* Mg2Ir5NiC2 in P4/mbm, #127: PBE net magnetic moment μ 0.00 Bohr magnetons per atom
* NbMoO5 in Amm2, #38: PBE net magnetic moment μ 0.05 Bohr magnetons per atom
* AlTaCo6 in P4/mmm, #123: r²SCAN net magnetic moment μ 0.72 Bohr magnetons per atom
* Cr2W2O9 in Fddd, #70: PBE+U net magnetic moment μ 0.00 Bohr magnetons per atom
* CdNi2O4 in Fd-3m, #227: PBEsol net magnetic moment μ 0.28 Bohr magnetons per atom
* CsRbMnCl4 in I4mm, #107, spins alternating (110) planes: PBE net magnetic moment μ 0.00 Bohr magnetons per atom
* HoB2 in P6/mmm, #191, -2% biaxial strain in the (0001) plane: LDA net magnetic moment μ 1.39 Bohr magnetons per atom; vs experiment: HoB2 (P6/mmm): net moment 3 μB/atom (in a field of 5 T, at 2 K, by magnetisation, on a single crystal)
* MnAlF5 in Cmcm, #63, spins ferromagnetic: mBJ net magnetic moment μ 0.71 Bohr magnetons per atom
* EuMg2Sb2 in P-3m1, #164: PBE net magnetic moment μ 1.40 Bohr magnetons per atom; vs experiment: saturation moment per atom 1.4 μB (trigonal CaAl2Si2-type, single crystal, in a saturating field, 1.8 K, isothermal magnetization up to 5.5 T)
* double perovskite Sr2NiMoO6 in I4/m, #87, +2% uniaxial strain along [100]: PBEsol net magnetic moment μ 0.20 Bohr magnetons per atom
* SrRuO3 in Pm-3m, #221, on the lattice of SrHfO3: PBE net magnetic moment μ 0.46 Bohr magnetons per atom; vs experiment: unstrained SrRuO3 (orthorhombic): saturation moment per atom 0.28 μB (low temperature)
* VW2NbS8 in Pmm2, #25, +1.6% biaxial strain in the (010) plane: optB88-vdW net magnetic moment μ 0.08 Bohr magnetons per atom
* CoNiSi2 in Pmm2, #25, -1.5% uniaxial strain along [001], other dimensions held: PBEsol net magnetic moment μ 0.06 Bohr magnetons per atom
* MoFeNi in P3m1, #156: LDA (remark: doubtful) net magnetic moment μ 0.75 Bohr magnetons per atom
* Co5SbO12 in C2/m, #12: HSE06 net magnetic moment μ 0.22 Bohr magnetons per atom
* Sr2Mn2O5 in Pbam, #55: PBE+U (remark: not the ground state) net magnetic moment μ 0.89 Bohr magnetons per atom